Task: estimate the r²SCAN result for Ag2CdSnTe2Se2 [P1].
Answer: rigidity modulus 13 GPa and E 36 GPa

Task: estimate the r²SCAN result for Y2RhSi [Amm2].
Answer: rigidity modulus 29 GPa and E 79 GPa

Q: What does r²SCAN give for Sc6WO12 [R-3]?
A: The rigidity modulus is 83 GPa and the E is 217 GPa.

Task: estimate the r²SCAN result for C15 LuNi2.
Answer: rigidity modulus 59 GPa and E 156 GPa

Task: estimate the LDA result for ScNbP [Pnma].
Answer: rigidity modulus 97 GPa and E 243 GPa

Q: What does r²SCAN give for Ba4BiO6 [R-3c]?
A: The rigidity modulus is 34 GPa and the E is 89 GPa.

Q: What does LDA give for Cu6Sn5 [C2/c]?
A: The rigidity modulus is 46 GPa and the E is 121 GPa.
When it is measured, the shear modulus is 32.68 GPa (293 K, from Young's modulus and Poisson's ratio measured in compression) and the Young's modulus is 112.3 GPa (η, monoclinic).

Q: What does PBEsol give for Ti5Si3C [P63/mcm]?
A: The rigidity modulus is 124 GPa and the E is 297 GPa.

Task: estimate the r²SCAN result for SnTe [R3m].
Answer: rigidity modulus 20 GPa and E 50 GPa
In the lab, SnTe (Fm-3m) shows a shear modulus of 19.7 GPa (ultrasonic pulse echo) and a Young's modulus of 51.2 GPa (ultrasonic pulse echo).

Q: What does r2SCAN+rVV10 give for Sr3(BO3)As [P63/mmc]?
A: The rigidity modulus is 42 GPa and the E is 103 GPa.

Task: estimate the r²SCAN result for CdAl4As4S [R3m].
Answer: rigidity modulus 38 GPa and E 97 GPa

Task: estimate the r²SCAN result for PdIn2 [Fm-3m].
Answer: rigidity modulus 27 GPa and E 73 GPa

Task: estimate the r²SCAN result for Mn2Co2GaGe [Pmc21].
Answer: rigidity modulus 63 GPa and E 162 GPa

Task: estimate the r²SCAN result for copper(I) arsenide [Pm-3m].
Answer: rigidity modulus 40 GPa and E 109 GPa

Q: What does r²SCAN give for GaIr2O6 [P321]?
A: The rigidity modulus is 114 GPa and the E is 297 GPa.

Task: estimate the r²SCAN result for HfTiGe4 [Amm2].
Answer: rigidity modulus 77 GPa and E 190 GPa

Q: What does r²SCAN give for MnCr2Se4 [C2/m]?
A: The rigidity modulus is 36 GPa and the E is 91 GPa.

Q: What does r²SCAN give for MgCu4In [F-43m]?
A: The rigidity modulus is 39 GPa and the E is 104 GPa.

Task: estimate the r²SCAN result for RbSc2Cl6 [C2/m].
Answer: rigidity modulus 8 GPa and E 21 GPa

Q: What does r²SCAN give for Fe14CoAl [R3m]?
A: The rigidity modulus is 76 GPa and the E is 198 GPa.

Q: What does r²SCAN give for Au4BiP10 [R3m]?
A: The rigidity modulus is 43 GPa and the E is 111 GPa.

Task: estimate the r2SCAN+rVV10 result for TmAl3(BO3)4 [R32].
Answer: rigidity modulus 95 GPa and E 248 GPa

Q: What does PBEsol give for HfZr4N6 [C2/m]?
A: The rigidity modulus is 152 GPa and the E is 372 GPa.

Task: estimate the r²SCAN result for TlTaO4 [P2/c].
Answer: rigidity modulus 54 GPa and E 145 GPa

Task: estimate the r2SCAN+rVV10 result for Al2TeS2 [I41md].
Answer: rigidity modulus 24 GPa and E 58 GPa

Q: What does r²SCAN give for Ca3Ga2O6 [I4/mmm]?
A: The rigidity modulus is 53 GPa and the E is 141 GPa.

Task: estimate the r²SCAN result for In4As3P [Pmm2].
Answer: rigidity modulus 30 GPa and E 78 GPa

Task: estimate the r2SCAN+U result for BaAg2O4 [I41/a].
Answer: rigidity modulus 31 GPa and E 83 GPa

Task: estimate the r²SCAN result for YIrO4 [P2/c].
Answer: rigidity modulus 45 GPa and E 122 GPa

Task: estimate the r²SCAN result for TlCaF3 [R3m].
Answer: rigidity modulus 23 GPa and E 61 GPa

Task: estimate the r²SCAN result for CeCo2Ge2 [I4/mmm].
Answer: rigidity modulus 65 GPa and E 163 GPa

Q: What does r2SCAN+rVV10 give for PrCd2Sn [P4/mmm]?
A: The rigidity modulus is 40 GPa and the E is 98 GPa.